We ran HSE06 hybrid DFT on CsBaAsS4 (Pnma) and found that its computed Eg is 2.75 eV. In the lab, it shows a band gap of 2.91 eV (orthorhombic, TlEuPS4 type, powder, 300 K, UV-vis diffuse reflectance).
When Sr2ZnRhO6 (I4/m) is calculated with r2SCAN meta-GGA, the bulk modulus B0 is 147 GPa.
We ran r2SCAN meta-GGA on Sc5GaSi2 (I4/mcm) and found that its nearest-neighbour Si–Si distance is 2.55 angstrom, its nearest-neighbour Sc–Si distance is 2.75 angstrom and its nearest-neighbour Sc–Ga distance is 2.96 angstrom.
We ran r2SCAN meta-GGA on Ba2(BO3)Cl (P-3m1) and found that its effective hole mass parallel to the ab plane is 1.2 mₑ.
We ran r2SCAN meta-GGA on Ba3AlF9 (Pnma) and found that its hole effective mass along the b axis is 1.2 mₑ.
We ran r2SCAN+U on Ni2Pt3O8 (C2/m) and found that its average Bader volume per Ni atom is 10.1 Å³, its average Bader volume per Pt atom is 12.5 Å³ and its average Bader volume per O atom is 11.1 Å³.
We ran HSE06 hybrid DFT on AcUS4 (C2/c) and found that its computed minimum direct energy gap is 2.36 eV.
When V5B6 (Cmmm) is calculated with r2SCAN meta-GGA, the elastic constant C11 is 666 GPa, the elastic constant C12 is 88.4 GPa, the elastic constant C13 is 147 GPa, the elastic constant C22 is 683 GPa, the elastic constant C23 is 141 GPa and the elastic constant C33 is 522 GPa.
When BaSrCa2Pd (P4/mmm) is calculated with r2SCAN meta-GGA, the imaginary dielectric function ε2 (interband only) at 0.5 eV is 41, the imaginary dielectric function ε2 (interband only) at 0.75 eV is 41, the imaginary dielectric function ε2 (interband only) at 1 eV is 31, the imaginary dielectric function ε2 (interband only) at 1.25 eV is 18, the imaginary dielectric function ε2 (interband only) at 1.5 eV is 14 and the imaginary dielectric function ε2 (interband only) at 2 eV is 7.1.
When Zr3Cu4Ge6 (I4/mmm) is calculated with r2SCAN meta-GGA, the unscreened Drude ħω_p is 3.62 eV, the unscreened plasma energy (minimum over polarisation directions) is 2.41 eV, the lowest plasmon frequency is 17.45 eV, the −ε1/ε2 at 633 nm is 0.07, the solar absorptance at zero transmittance is 41 % and the luminous transmittance of a 10 nm thick film is 21 %.
We ran r2SCAN meta-GGA on NaIn3F6 (Fm-3m) and found that its E_f is -2.43 eV/atom.
We ran r2SCAN meta-GGA on Ba2CuAl (Amm2) and found that its nearest-neighbour Cu–Al distance is 2.42 angstrom, its nearest-neighbour Ba–Al distance is 3.38 angstrom and its nearest-neighbour Ba–Cu distance is 3.41 angstrom.